Calculated properties

According to PET-OMat-S (machine-learned potential), the La_Ba defect in tetragonal CsLi2BaBr5 (P4/mmm) (1 in 4) has a substitution energy of 0.8 eV. At the GGA-PBEsol level, the Ge_Sb defect (4-fold site) in orthorhombic Ca2IrNi4Sb3 (C222) (1 in 9) shows a substitution energy of 0.0 eV. At the r2SCAN+D3(BJ) level, a two-dimensional structure of trigonal InGeS3 (P-31m) (1 layer) shows an ionization energy of 6.6 eV. According to r²SCAN, monoclinic BaSe3 (barium triselenide) (Pc) (remark: doubtful: it relaxed to a cell whose proportions differ from the given one's by over 8%) has a calculated widest gap near the Fermi level of 0.974 eV and a calculated gap between filled and empty levels of 0.974 eV. When BaSe3 (P-421m) is measured, the band gap is 1.6 eV (powder, optical absorption edge). According to HSE, a (100)-oriented tetragonal TiV3 surface (P4/nmm) (6.0 Å film) has a calculated band gap of 0.0 eV. According to HSE03, a (100)-oriented orthorhombic Ti2RuNiGe2 surface (Pmn2_1) (3.8 Å film) has a density of states within about 0.2 eV of the Fermi level of 0.499 states/eV per atom. At the r²SCAN level, the Zn_Au defect (site 1 of 2) in tetragonal BaLaAu4 (I-4m2) (1 in 20) shows a lattice constant a of 4.280 Å, a lattice constant c of 17.57 Å, a mean distance from the doped site to its 3 nearest neighbours of 2.522 Å and a change in volume per atom of -0.444 %. According to r²SCAN, a (110)-oriented orthorhombic Ti3FeN surface (Cmcm) (5.7 Å film) has a density of states within about 0.2 eV of the Fermi level of 0.699 states/eV per atom.